Computed values

According to LDA, trigonal ordered In0.5Ga0.5Se0.5Te0.5 (P3m1) has a volume of 28.7 Å3/atom.
According to MACE-MPA-0+D3(BJ) (machine-learned potential), the (110) facet of half-Heusler TiNiSn (6.2 Å film) has a γ_surf of 2.09 J m-2.
According to GGA-PBE, the (100) surface of Hf2Zr2AuCu (C2/m) (22.5 Å film) has a density of states N(E) averaged over approximately E_F ± 0.2 eV of 0.937 states/eV per atom.
According to MS2, trigonal InAl5As6 (P-3m1) has a density of states N(E) averaged over approximately E_F ± 0.4 eV of 0.226 states/eV per atom.
According to r2SCAN+SOC, the (0001) facet of hexagonal PaPt3 (P63/mmc) (7.5 Å film) has a density of states N(E) averaged over approximately E_F ± 0.2 eV of 0.924 states/eV per atom.
At the GGA-PBE level, Cl_S in monoclinic CuAlSSe (Cm) (under -2.25% of biaxial strain in the (11-20) plane (on the ordered crystal's own axes), 25% Cl) shows a cell parameter a of 6.573 Å, a length of lattice vector b of 4.163 Å, a lattice parameter c of 6.650 Å, a mean dopant-site bond length (CN = 4) of 2.889 Å and a volume change per atom of 5.777 %.
According to optB86b-vdW, a neutral H interstitial in TiVCN (R3m) (28-atom cell, from the pure elements) (remark: doubtful: it includes the strain energy of another functional's geometry) has a ΔE_f of 1.56 eV.
At the revPBE+D3(BJ) level, the (11-20) facet of trigonal ordered Ga0.5Al0.5P (P3m1) (5.8 Å film) (remark: doubtful: it includes the strain energy of another functional's geometry) shows a γ_surf of 1.16 J m-2.
According to rev-vdW-DF2, an atomically thin sheet of monoclinic ordered InTe0.25Se0.25S0.5 (Pm) (1 layer) (remark: doubtful) has an E_vac − E_VBM of 5.76 eV.
At the GGA-PBEsol level, a neutral Hf vacancy in CdHfO3 (R3c) (70-atom cell) shows an average displacement of first-nearest-neighbor atoms away from the defect site of 0.165 Å and a largest displacement magnitude among host-lattice atoms of 0.805 Å.
At the r²SCAN level, the (010) surface of TaW (P2/m) (6.8 Å film) shows a mean distance to the closest neighbouring atom of 2.722 Å, a separation of the film's two opposite outermost atomic planes of 4.591 Å and a closest atom–atom distance of 2.690 Å.
At the LDA level, V_In[0] (next to 1 As and 3 P) in monoclinic ordered In0.6Al0.4P0.8As0.2 (Cm) (30-atom cell) shows an average displacement of first-nearest-neighbor atoms away from the defect site of -0.398 Å and a largest displacement magnitude among host-lattice atoms of 0.590 Å.
According to r²SCAN, V_W[0] in monoclinic WP2 (C2/m) (36-atom cell) has a density of states N(E) averaged over approximately E_F ± 0.4 eV of 0.282 states/eV per atom.
At the GGA-PBE level, the (0001) facet of rhombohedral Rh2O3 (R-3c) (9.3 Å film) shows a mean distance to the closest neighbouring atom of 1.987 Å, a separation of the film's two opposite outermost atomic planes of 8.041 Å and a closest atom–atom distance of 1.923 Å.
At the GGA-PBE level, orthorhombic SnSeS (Imma) shows an average distance between Se and its 3 nearest neighbours of 2.736 Å.
According to RPBE, the (0001) facet of hexagonal AuAg3 (P63/mmc) (7.0 Å film) has a work function of 4.53 eV.
According to GGA-PBEsol, Fe_Co[0] in cubic CoFe (Pm-3m) (32-atom cell) has a density of states N(E) averaged over approximately E_F ± 0.4 eV of 0.713 states/eV per atom, a near-E_F spin polarization of -50.99 %, a total spin moment m_s of the cell of 71.59 μB and a maximum atom-resolved spin moment of 2.701 μB.
According to GGA-PBEsol, the (010) facet of orthorhombic TiNbSi2 (Cmmm) (4.5 Å film) has a mean distance to the closest neighbouring atom of 2.570 Å, a separation of the film's two opposite outermost atomic planes of 2.094 Å and a closest atom–atom distance of 2.558 Å.
At the PET-MAD-S 1.6 (machine-learned potential) level, YTaGa6 (I4mm) (remark: doubtful: it relaxed to a cell whose proportions differ from the given one's by over 8%) shows a volume of 17.9 Å3/atom.
According to SevenNet-l3i5+D3(BJ) (machine-learned potential), V_B[0] (next to 6 B) in rhombohedral B6P (R-3m) (28-atom cell, P-rich) has a ΔE_f of 2.73 eV.
At the GGA-PBEsol level, rhombohedral Ag6AsPS6 (R3) shows an average electron effective mass of 0.45 mₑ.
According to HSE06@PBE, a sheet of β-InSe (P63/mmc) (1 layer) has a calculated E_g^dir of 2.397 eV. When InSe (P63/mmc) is measured, the band gap is 1.34 eV (as the energy of the lowest free exciton, at 17 K, by optical absorption, on a single crystal).
At the GGA-PBEsol level, the (100) facet of wurtzite-derived MgGeN2 (13.7 Å film) shows an E_vac − E_VBM of 4.90 eV.
At the GGA-PBEsol level, an atomically thin sheet of MnSb2F12 shows an E_vac − E_VBM of 7.87 eV.